[r²SCAN] Cu3Ti-type Cu₃Sn: volume = 14 Å^3/atom; vs experimental value: volume = 14.05 Å³/atom (diffraction)
[HSE] Al5P2As3 (I-4m2), at 2 GPa: calculated bandgap energy = 2.1 eV
[PET-OMAD-S (machine-learned potential)] TaMoN₂ (No. 25), Pmm2-ordered, unlike-pair fraction 50%: total energy with respect to the Pmm2 configuration with 17% unlike-atom pairs = -26.04 meV per atom
[HSEsol] carbon diselenide (No. 136), P = 1 GPa: calculated direct band gap = 2.747 eV
[r²SCAN] Ir₂Co₂PdAl₅ (No. 12) (remark: doubtful: it includes the strain energy of another functional's geometry): heat of formation = -0.8 eV per atom
[optB86b-vdW] TaNb₅C₃Se₆ (No. 8): density of states within about 0.4 eV of the Fermi energy = 0.253 states/eV per atom
[r²SCAN] tetragonal lead titanium oxide, under +0.75% shear between [110] and [001]: calculated direct band gap = 3.159 eV
[HSE] AuPd₃ (No. 65) (remark: doubtful: it relaxed to a cell whose proportions differ from the given one's by over 8%): calculated bandgap energy = 0.0 eV
[GGA-PBEsol] IrGa₂Al₆ (No. 189): bulk modulus B = 93 GPa
[PBEsol+SOC] MnMoPtNi (No. 47) (remark: doubtful): calculated bandgap energy = 0.0 eV
[HSE] Fe₇Ni (No. 139): density of states within about 0.2 eV of the Fermi energy = 0.299 states/eV per atom, near-EF spin polarization = -26.99 %, max. atomic spin moment ms = 3.038 Bohr magnetons
[BLYP] manganous oxide (No. 8), P = 6 GPa: magnetic moment per atom = 0.0 μB per atom